formula  symmetry  case  functional  remark  result  lab value
Ge4Si3Sn3  R3m  +5.4% shear strain between [1-100] and [0001]  DFT (PBEsol)  -  mean nearest-neighbor separation 2.495 angstrom; shortest Si–neighbor distance in the first coordination shell 2.384 angstrom; maximum first-shell Si–neighbour separation r_max 2.596 angstrom  -
Fe2HfO6Zn  R3  +2.25% shear strain between [0001] and [11-20]  DFT (PBE)  doubtful: differences from other cells or methods may come from unequal k-meshes, smearings or other settings  maximum atom-resolved spin moment 3.510 Bohr magnetons  -
hexagonal close-packed zirconium  -  -  DFT-LDA  -  volume 21.7 Å^3/atom  volume 23.28 Å³/atom (diffraction)
RuRhNi2Al4  R-3m  -  WC  -  density of states N(E) averaged over approximately EF ± 0.2 eV 0.546 states/eV per atom  -
La3Si2  P4/mbm  -2.4% biaxial strain in the (001) plane, other dimensions held  DFT (r2SCAN)  -  density of states N(E) averaged over approximately EF ± 0.2 eV 0.989 states/eV per atom; energy relative to the unstrained structure 16.34 meV atom⁻¹; direction-averaged in-plane stress σip (positive for tension) -3.980 GPa  -
Au2Cu  P-3m1  -0.75% biaxial strain in the (0001) plane  PBE+D3(BJ)  -  volume 15.4 Å^3/atom  -
Na3P (trisodium phosphide)  Fm-3m  -  PW91  -  volume 21.5 Å^3/atom  Na3P (P63/mmc): volume 23.32 Å³/atom (165 K, diffraction)
Ge3O8Si  C2  +1% uniaxial strain along [010]  DFT (PBEsol)  -  mh* (harmonic average over directions) 2.750 m0; energy relative to the unstrained structure 0.030 meV atom⁻¹; longitudinal stress in uniaxial tension (+) or compression (−) 0.354 GPa  -
GeC (germanium carbide)  I-4m2  -  DFT (r2SCAN)  -  volume 12.4 Å^3/atom  -
S5TaV  I4mm  -  AM05  -  density of states N(E) averaged over approximately EF ± 0.2 eV 0.593 states/eV per atom  -
HfZrAs2P2  Pm  -1.2% uniaxial strain along [100]  DFT (PBE)  -  density of states N(E) averaged over approximately EF ± 0.4 eV 0.179 states/eV per atom; energy relative to the unstrained structure 1.512 meV atom⁻¹; longitudinal stress in uniaxial tension (+) or compression (−) -2.155 GPa  -
wurtzite InP  P63mc  +1.5% uniaxial strain along [0001]  DFT (r2SCAN)  -  mh* (harmonic average over directions) 0.192 m0; energy relative to the unstrained structure 2.175 meV atom⁻¹; longitudinal stress in uniaxial tension (+) or compression (−) 1.792 GPa  InP (P63mc): hole mass 0.25 m_e (nanostructure, in the basal plane, magneto-photoluminescence up to 29 T)